Simulation summary

## rhombohedral Mg2CdSn2Te5 (R3m, #160), on the lattice of Mg2CdZn2Te5
HISS results
calculated minimum direct band gap: 1.062 eV

## tetragonal NbZr4Zn3 (P4/mmm, #123)
DFT-HSE06 results
remark: doubtful: it includes the strain energy of another functional's geometry
ΔEf: -0.17 eV per atom

## hexagonal YAu5 (P-62m, #189)
revTPSS results
remark: doubtful: the average over energy may be far from the value at the Fermi level itself, and can even change the other way
electronic density of states near the Fermi level (within about 0.2 eV): 0.442 states/eV per atom

## monoclinic Ga2Se2S3 (C2/m, #12)
rVV10 results
B0: 26 GPa

## orthorhombic Mg3Hf2ZrIr3Al3 (Imm2, #44)
PBE0 results
calculated energy band gap: 2.16 eV

## hexagonal HfZn2 (P6/mmm, #191)
rSCAN results
average volume per atom: 16.5 Å^3/atom
observed: HfZn2 (Fd-3m): volume = 16.34 Å³/atom (diffraction)

## AuHg2BSe2S2 (Pmn21)
DFT-PBEsol results
ΔEf: -0.14 eV per atom

## cubic TiAuAl (F-43m, #216)
DD-r²SCANH results
calculated energy band gap: 1.00 eV

## monoclinic Ca2Ag3Ga (Cm, #8)
r²SCAN+SOC results
remark: doubtful: it includes the strain energy of another functional's geometry
ΔEf: -0.35 eV per atom

## trigonal Ti2V (P-3m1, #164)
DFT-r2SCAN results
ΔEf: 0.13 eV per atom

## tetragonal NbRuCo2 (P4/mmm, #123)
HSE12s results
lowest q = 0 optical phonon frequency ν_opt (minus sign if imaginary): 184.3 cm-1

## monoclinic PbSn2ZnS4 (Cm, #8), +1.5% biaxial strain in the (100) plane
DFT-r2SCAN results
strain energy Es: 1.719 meV per atom
direction-averaged in-plane stress σip (positive for tension): 0.696 GPa